Simulation summary

HSEsol gives CsCdSb [P63/mmc] a calculated least direct gap of 0.73 eV, a density of 5.18 g/cm³ and an energy above competing phases of 17 meV/atom. PBEsol+DMFT at 600 K with a fixed double counting, paramagnetic gives orthorhombic Co2Si (double counting: fixed, kelvin: 600) a paramagnet's gap by DMFT of 0.0 eV, a mass enhancement by DMFT of 1.6, an electronic heat capacity coefficient γ by DMFT, per formula unit of 14.2 mJ/(mol K²), a paramagnet's largest lasting local moment along one axis by DMFT of 0.3 μB and a largest instantaneous local moment along one axis by DMFT of 1.41 μB. Measurements on Co2Si (Pnma) find a band gap of 0 eV (metallic, no gap). r2SCAN predicts that CrO6OsPb2 [Fm-3m] has a net magnetic moment of 0.00 μB/atom. r²SCAN+rVV10 gives GePbS3 [P2_1/c] a formation energy of -0.55 eV/atom. r2SCAN predicts that CaMnNa3O5 [P1] has a volume of 12.0 Å³/atom. DD-RSH-CAM with spin-orbit coupling predicts that chalcopyrite CuGaS2 has a calculated band gap of 2.80 eV. Measurements on it find a band gap of 2.53 eV (with an exciton binding energy of 29 meV added, extrapolated to 0 K, by photoluminescence, on a single crystal). r2SCAN predicts that B2 YZn [Pm-3m] has a shear modulus of 38 GPa and a Young's modulus of 95 GPa. r2SCAN gives RaSrSn [Pnma] a formation energy of -0.72 eV/atom. r2SCAN predicts that jadeite-type AlGe2NaO6 has a calculated least direct gap of 4.48 eV. r²SCAN+rVV10 gives post-aragonite BaCO3 a net magnetic moment of 0.00 μB/atom. r²SCAN+rVV10 gives BaHfTe3 [Pnma] a volume of 33.2 Å³/atom. HSE06 predicts that AsAuNa2 [Cmcm] has a volume of 22.8 Å³/atom.